crystal  symmetry  system  method  remark  result  experiment
fcc iridium  Fm$\bar{3}$m  -  PBE  -  DOS within ~0.4 eV of E$_F$ 1.002 states/eV per atom; unscreened plasma energy averaged over polarisation directions 10.37 eV; product of resistivity and electron mean free path, averaged over directions 3.745 10⁻¹⁶ Ω m²  Ir (Fm-3m): product of resistivity and mean free path = 3.8 10⁻¹⁶ Ω m² (film, 295 K, by Fuchs' model, Fuchs-Sondheimer fit of resistivity against thickness)
CuZnO$_2$  P3m1  F at the O position (site 3 of 6), 1 in every 18 substituted  PBEsol  -  DOS within ~0.4 eV of E$_F$ 0.660 states/eV per atom  -
Sn$_3$Ge  P$\bar{4}$m2  -  PBEsol  -  DOS within ~0.4 eV of E$_F$ 0.100 states/eV per atom; mixing energy relative to Ge and Sn in the Fd$\bar{3}$m structure 30.91 meV per atom  -
Hf2Ti3N5  I4/mmm  O substituting for N (next to 6 Ti), 10% O  PBEsol  -  DOS within ~0.4 eV of E$_F$ 0.384 states/eV per atom  -
NiPt$_7$  Fmmm  short dopant–dopant distance  vdW-DF  -  DOS within ~0.4 eV of E$_F$ 1.612 states/eV per atom; spin polarization ratio near the Fermi energy -12.42 %; total magnetization of the cell 2.928 μB; largest local spin magnetic moment μ$_{spin}$ 0.639 μB  -
Cd$_4$Te$_3$S  Pm$\bar{3}$m  -  r2SCAN  doubtful  DOS within ~0.4 eV of E$_F$ 0.226 states/eV per atom  -
TaWS4  P-6m2  neutral W vacancy, 24-atom cell  optB88-vdW  -  DOS within ~0.4 eV of E$_F$ 0.640 states/eV per atom  -
Au$_5$CuSn$_6$  P$\bar{3}$m1  neutral vacant Sn site (site 1 of 3), supercell size: 36 atoms  r2SCAN+rVV10  -  DOS within ~0.4 eV of E$_F$ 0.340 states/eV per atom  -
WZrS$_3$Se  P3m1  neutral Zr antisite on the W site, supercell size: 24 atoms  GFN1-xTB (tight binding)  doubtful: it relaxed to a cell whose proportions differ from the given one's by over 8%  DOS within ~0.4 eV of E$_F$ 0.554 states/eV per atom  -
TaMoS$_4$  P$\bar{6}$m2  -  SCAN  -  DOS within ~0.4 eV of E$_F$ 0.320 states/eV per atom  -
Co$_5$Pt$_4$Pd  P4/mmm  -  WC  -  DOS within ~0.4 eV of E$_F$ 1.184 states/eV per atom; spin polarization ratio near the Fermi energy -58.61 %; largest local spin magnetic moment μ$_{spin}$ 1.848 μB  -
Ta$_2$Mo$_2$CN  I$\bar{4}$m2  -  r2SCAN  -  DOS within ~0.4 eV of E$_F$ 0.429 states/eV per atom  -
CrMnSb$_2$  Pnnm  vanadium at the Cr position, 25% V substitution  BLYP  -  DOS within ~0.4 eV of E$_F$ 0.697 states/eV per atom; total magnetization of the cell 20.64 μB; largest local spin magnetic moment μ$_{spin}$ 2.893 μB  -
SnSiGe$_2$  P$\bar{4}$m2  -  LDA+SOC  -  DOS within ~0.4 eV of E$_F$ 0.063 states/eV per atom  -
RuNiSi  Pm  Mn substituting for Ni (site 4 of 4), 1 in 8  PBEsol  -  DOS within ~0.4 eV of E$_F$ 0.706 states/eV per atom; spin polarization ratio near the Fermi energy -0.02 %; total magnetization of the cell 3.167 μB; largest local spin magnetic moment μ$_{spin}$ 2.582 μB  -
CaCuP  P6$_3$/mmc  Pb at the Cu position, 1 in every 8 substituted  SCAN  doubtful  DOS within ~0.4 eV of E$_F$ 0.181 states/eV per atom  -
SnSi$_2$Ge$_3$  P3m1  neutral native Sn interstitial, supercell size: 24 atoms  PBEsol  -  DOS within ~0.4 eV of E$_F$ 0.278 states/eV per atom  -
ErYFe$_4$  F$\bar{4}$3m  Lu at the Er position, 1 in every 4 substituted  PBE  -  DOS within ~0.4 eV of E$_F$ 1.473 states/eV per atom; spin polarization ratio near the Fermi energy -44.63 %; total magnetization of the cell 33.95 μB; largest local spin magnetic moment μ$_{spin}$ 2.447 μB  -
ZrSnTe4  -  neutral Sn vacancy in a sheet, 36-atom cell  PBE  -  DOS within ~0.4 eV of E$_F$ 0.352 states/eV per atom  -
SnSTe  P3m1  -  rev-vdW-DF2  -  DOS within ~0.4 eV of E$_F$ 0.398 states/eV per atom  -
Hf4CN2  I-4m2  -  r2SCAN+D3(BJ)-ATM  -  DOS within ~0.4 eV of E$_F$ 0.470 states/eV per atom  -
HfWO$_4$  Pmn2$_1$  -  LDA  -  DOS within ~0.4 eV of E$_F$ 0.358 states/eV per atom  -
Sn$_2$W$_2$S$_4$TeSe$_3$  P3m1  -  r2SCAN  -  DOS within ~0.4 eV of E$_F$ 0.205 states/eV per atom  -
face-centered cubic silver  -  neutral C interstitial, supercell size: 27 atoms  r2SCAN  doubtful  DOS within ~0.4 eV of E$_F$ 0.298 states/eV per atom  -
TaW  P2/m  -  r2SCAN  -  DOS within ~0.4 eV of E$_F$ 0.731 states/eV per atom  -
Ge$_3$C  P3m1  neutral Ge antisite on the C site (site 1 of 2), supercell size: 32 atoms  GFN1-xTB (tight binding)  -  DOS within ~0.4 eV of E$_F$ 0.174 states/eV per atom  -
V$_2$TaNbS$_8$  Immm  -  LDA  -  DOS within ~0.4 eV of E$_F$ 0.645 states/eV per atom  -
Ta5Si3  Fmmm  -  r2SCAN+SOC  -  DOS within ~0.4 eV of E$_F$ 0.321 states/eV per atom  -
BaHg  R$\bar{3}$m  -  TPSS  -  DOS within ~0.4 eV of E$_F$ 0.731 states/eV per atom  -
SrAu$_5$  P6/mmm  -  r2SCAN  -  DOS within ~0.4 eV of E$_F$ 0.329 states/eV per atom  -
TaSiC$_2$  P3m1  neutral vacant Si site (site 1 of 3), supercell size: 36 atoms  PBE  -  DOS within ~0.4 eV of E$_F$ 0.326 states/eV per atom  -
Fe$_2$Co$_3$Ni$_3$  P$\bar{4}$m2  -  LDA  -  DOS within ~0.4 eV of E$_F$ 1.049 states/eV per atom; spin polarization ratio near the Fermi energy -28.87 %; largest local spin magnetic moment μ$_{spin}$ 2.589 μB  -